Computed values

With PBE, we obtain for a neutral vacancy on the Sb sublattice (next to 1 Ga and 3 In) in AlGaIn2Sb4 (No. 160) (supercell of 32 atoms) a mean outward shift of the defect site's first shell of neighbours of -0.140 Å and a largest shift of a host atom of 0.451 Å.
With LDA, we obtain for a Ge substitutional on Si (next to 2 Si, 3 Ti and 4 Zr) in ordered Zr0.5Ti0.5Si (No. 31) (1 out of 16) a density of states within about 0.4 eV of the Fermi level of 0.378 states/eV per atom.
With PBEsol+D3(BJ), we obtain for a Se substitutional on As in AsB3BiSb (No. 156) (1 out of 4) (remark: doubtful: it includes the strain energy of another functional's geometry) a substitution energy of 1.24 eV.
When AlN (P63mc) is measured, the volume is 10.43 Å³/atom (diffraction). Calculations on AlN (Fm-3m) with PBEsol yield a volume of 8.3 Å³ per atom.
Calculations on a Fe substitutional on vanadium in hexagonal B2V (1 out of 8) with r2SCAN+rVV10 yield a density of states within about 0.4 eV of the Fermi level of 0.358 states/eV per atom, a spin polarisation near the Fermi level of -0.63 %, a net spin moment of the cell of 3.717 μB and a largest spin moment on one atom of 2.693 μB.
With r²SCAN, we obtain for the rock salt FK (001) surface (film thickness 10.8 Å) (remark: doubtful: it includes the strain energy of another functional's geometry) a surface energy of 0.23 J/m².
Calculations on rock-salt HfC (Fm-3m) with r²SCAN yield a density of states within about 0.4 eV of the Fermi level of 0.124 states/eV per atom.
With LDA, we obtain for Co6N2TiV (No. 225) (remark: doubtful: it includes the strain energy of another functional's geometry) an energy of mixing from VCo3N and TiCo3N in the Pm-3m structure of 0.205 meV/atom.
With AM05, we obtain for a Cr substitutional on Ni in layered perovskite F4K2Ni (1 out of 4) (remark: doubtful: it includes the strain energy of another functional's geometry) a substitution energy of -2.02 eV.
Calculations on Hf2S5Se3Sn2 (No. 8) with PBE+D3(BJ) yield a volume of 23.5 Å³ per atom.
With PBE, we obtain for PtS2 (Pnnm) a density of states within about 0.2 eV of the Fermi level of 0.420 states/eV per atom.
Calculations on the (100) surface of CuAlO2 (Pna21) (7.8 Å film) with PBEsol yield an electron affinity of 3.98 eV.